Calculated properties

Q: What does PBEsol+DMFT at 600 K with a fixed double counting give for KNi4S4 (space group I4/m) (double counting: fixed, kelvin: 600)?
A: The percentage of magnetic-ion-derived states at the poorer edge of the DMFT gap Eg, reported as 0 if Eg is zero or set by a wide band is 0.0 %.

Q: What does DFT-PBEsol give for K4PbO3 (space group Cc)?
A: The E_f is -1.2 eV/atom.

Task: estimate the DFT-r2SCAN result for Na2CdH4 (space group Pbam).
Answer: magnetic moment 0.0 μB per atom

Q: What does r2SCAN+U give for EuAuGe (space group Imm2)?
A: The energy of the trivalent state relative to the divalent state is 0.82 eV per ion and the relative volume decrease for the 2+ → 3+ valence transition is 5.6 %.

Task: estimate the r2SCAN+U result for Cd2Mn3O8 (space group C2/m).
Answer: volume per atom 11 A^3/atom
Experiment gives Cd2Mn3O8 (C2/m) a volume of 11.22 Å³/atom (diffraction).

Q: What does optB88-vdW give for NbHSe2 (space group P63/mmc)?
A: The volume per atom is 17 A^3/atom.

Q: What does DFT-PBE give for CoAlF6 (space group Fm-3m)?
A: The computed minimum vertical gap between the valence and conduction bands is 0.10 eV.

Q: What does r2SCAN+U give for Cs2Al2U3O13 (space group R-3m)?
A: The calculated density is 5.94 g/cc.

Q: What does DFT-PBE give for CaNiSi2 (space group Cmcm)?
A: The E_f is -0.6 eV/atom.

Q: What does DFT-PBE give for KLiAlF5 (space group Cmcm)?
A: The volume per atom is 12 A^3/atom.

Task: estimate the G0W0@r2SCAN result for RaTiS3 (space group Cmc21) (start: r²SCAN).
Answer: minimum over k of Ec(k) − Ev(k) in r2SCAN-based G0W0 1.09 eV and difference between the direct and fundamental band gaps (G0W0 from r2SCAN) 0.00 eV

Q: What does DFT-HSE06 give for Lu2HfO5 (space group Cmcm)?
A: The computed bandgap energy is 5.7 eV.